Calculations on RbAu (Pm-3m) (+0.75% biaxial strain in the (001) plane) with PET-OMat-S (machine-learned potential) yield a volume of 37.3 Å³/atom. Measurements on unstrained RbAu (Pm-3m) find a volume of 34.41 Å³/atom (293 K, diffraction). Calculations on trigonal HfS4Sn (P-3m1) with rev-vdW-DF2 yield a volume of 22.6 Å³/atom. With LDA, we obtain for monoclinic ordered Ge0.25Si0.75O2 (C2) a volume of 12.9 Å³/atom. Calculations on cubic perovskite BaO3Ti with PBE yield a volume of 13.1 Å³/atom. When it is measured, the volume is 13.61 Å³/atom (diffraction). Calculations on tetragonal Cl2FNa3 (I4/mmm) with MS2 yield a volume of 19.2 Å³/atom. With PET-OMat-S (machine-learned potential), we obtain for antifluorite Mg2Pb a volume of 27.5 Å³/atom. In the lab, Mg2Pb (Fm-3m) shows a volume of 26.62 Å³/atom (diffraction). With PET-MAD-S 1.6 (machine-learned potential), we obtain for monoclinic O2Si (Cc) a volume of 15.0 Å³/atom. As measured, it has a volume of 14.65 Å³/atom (diffraction). With SevenNet-0 (machine-learned potential), we obtain for orthorhombic CuMgZn (Imma) a volume of 15.4 Å³/atom. With CHGNet 0.3.0 (machine-learned potential), we obtain for rhombohedral AlGaInO6Sc (R3) (-1% strain applied along the [0001] axis) a volume of 10.8 Å³/atom. With PET-MAD-S 1.6+D3(BJ) (machine-learned potential), we obtain for monoclinic ordered Ta0.5Nb0.5P (Cc) a volume of 15.6 Å³/atom. With LDA, we obtain for KRbSn2O3 (R-3m) (+1.6% biaxial strain in the (0001) plane) a volume of 21.4 Å³/atom. Calculations on monoclinic Hf2Si4TiZr (Pm) (biaxially strained by -0.8% in the (010) plane) with PBE yield a volume of 16.6 Å³/atom. With PET-MAD-S 1.6 (machine-learned potential), we obtain for CInZr2 MAX phase (P6_3/mmc) (biaxially strained by +1% in the (0001) plane) a volume of 18.8 Å³/atom. With PBEsol, we obtain for Ru (biaxially strained by +2% in the (0001) plane) a volume of 13.7 Å³/atom. In experiments on unstrained Ru (P63/mmc), the volume is 13.57 Å³/atom (diffraction). Calculations on tetragonal CHfNTi (P4/mmm) with r2SCAN yield a volume of 11.0 Å³/atom. With PET-OMAD-S (machine-learned potential), we obtain for trigonal As2Ga2InSb (P3m1) a volume of 26.5 Å³/atom.